In4Al2N5P (Cm) by PET-OMAD-S (machine-learned potential) → incompressibility 128 GPa
monoclinic AuIn4 (C2/m), (100) biaxial strain, ε_∥ = +2%, ε_⊥ = 0 by GGA-PBEsol → density of states within about 0.2 eV of the Fermi energy 0.414 states/eV per atom, mean in-plane stress (negative in compression) 2.136 GPa
CdZnO2 (Pmn21) by GGA-PBE → unit-cell parameter a 3.429 Å, unit-cell parameter b 6.142 Å, c-axis lattice parameter 5.442 Å, crystal density 6.079 g/cc, average nearest-neighbor distance 2.045 Å
tetragonal SnSi2CGe2 (I-4m2), (001) plane strained biaxially by -1.6% by GGA-PBEsol → out-of-plane strain ε_⊥ for the (001) orientation 1.736 %
monoclinic Na2VAlO4 (C2/m), spin polarisation off by revPBE (remark: doubtful: it includes the strain energy of another functional's geometry) → energy relative to the solution obtained from ferromagnetic initial spins 621.9 meV per V atom
zinc blende GaAs, +1.6% [110] uniaxial strain, lateral dimensions fixed by PBE+D3(BJ) (remark: without LO-TO splitting) → top zone-centre optical mode 265 cm^-1; vs observed: unstrained GaAs (F-43m): highest zone-centre phonon = 267.5 cm⁻¹ (zone-centre TO phonon)
cubic Fe3Ni (Pm-3m), constrained to the Fe3Pd lattice by GGA-PBEsol → density of states within about 0.2 eV of the Fermi energy 1.209 states/eV per atom, ⟨v_F⟩ 2.835 10⁵ m/s, degree of spin polarisation around E_F -72.56 %, C11 95.79 GPa, C12 121.1 GPa, C44 38.82 GPa
Ba4Ti3O10 (Cmce), -2.25% uniaxial strain along [010], other dimensions held by GGA-PBEsol → strain energy 5.787 meV atom⁻¹, axial stress under uniaxial loading (tensile positive) -6.099 GPa
monoclinic TiSiO4 (C2), (001) plane strained biaxially by +1% by GGA-PBEsol → atomic volume 20.7 Å³/atom
tetragonal MoTiTe4 (P4/mmm), (001) plane strained biaxially by -0.75% by vdW-DF-cx → net spin moment 0.34 Bohr magnetons per atom
orthorhombic Mg2ZnS3 (Immm) by MS2 → theoretical min. direct gap 1.983 eV
anti-CdI2-type Ag2O, +2% [11-20] uniaxial strain, lateral dimensions fixed by GGA-PBEsol → density of states at the Fermi level 0.690 states/eV per atom, ⟨v_F⟩ 3.556 10⁵ m/s, strain energy 2.354 meV atom⁻¹, axial stress under uniaxial loading (tensile positive) 2.631 GPa
Sr2HfZrO6 (I4/m) by MACE-MPA-0 (machine-learned potential) → atomic volume 14.2 Å³/atom
hexagonal CoCu (P63/mmc), +0.8% strain applied along the [1-100] axis by GGA-PBEsol → net spin moment 0.77 Bohr magnetons per atom
cubic CdPb3Te4 (Pm-3m) by GGA-PBEsol → unit-cell parameter a 6.340 Å, crystal density 8.110 g/cc, average nearest-neighbor distance 3.170 Å, minimum first-shell coordination distance d_min of Cd 3.170 Å, maximum first-shell Cd–neighbour separation r_max 3.170 Å
trigonal Ti2VS2Se4 (P3m1), +1.5% strain applied along the [1-100] axis by PBE+D3(BJ) → unit-cell parameter a 3.427 Å, c-axis lattice parameter 17.19 Å, crystal density 5.044 g/cc, average nearest-neighbor distance 2.463 Å, minimum first-shell coordination distance d_min of Ti 2.397 Å, maximum first-shell Ti–neighbour separation r_max 2.555 Å
α-quartz SiO2, (0001) plane strained biaxially by +1% by HSE06 hybrid DFT → theoretical VBM–CBM gap 7.63 eV; vs observed: unstrained SiO2 (hexagonal, P3121): band gap = 8.9 eV (direct)
hexagonal InGa2N3 (P63mc), (0001) biaxial strain, ε_∥ = -1.5%, ε_⊥ = 0 by GGA-PBE → electron band mass 0.08 m0
monoclinic ordered Ge0.8Si0.2 (C2/m), (100) plane strained biaxially by -0.8% by GGA-PBE (remark: doubtful: the gap is so narrow that the bands may be inverted) → electron band mass 0.12 m0
AlN (Fm-3m) by r2SCAN meta-GGA → theoretical min. direct gap 6.280 eV; vs observed: AlN (F-43m): smallest direct gap = 5.93 eV (film, spectroscopic ellipsometry)
hexagonal ordered AlSe0.5S0.5 (P-6m2) by DFT-LDA (remark: doubtful: it includes the strain energy of another functional's geometry) → ΔH_f -0.81 eV per atom
orthorhombic AlB3N4 (Imm2), at 2 GPa by r2SCAN meta-GGA (remark: doubtful) → directionally averaged hole effective mass (harmonic mean) 1.143 m0
trigonal MgZn5Se6 (P3m1) by HSE06@PBE → theoretical VBM–CBM gap 2.62 eV
cubic CaZrO3 by GGA-PBE → theoretical VBM–CBM gap 3.32 eV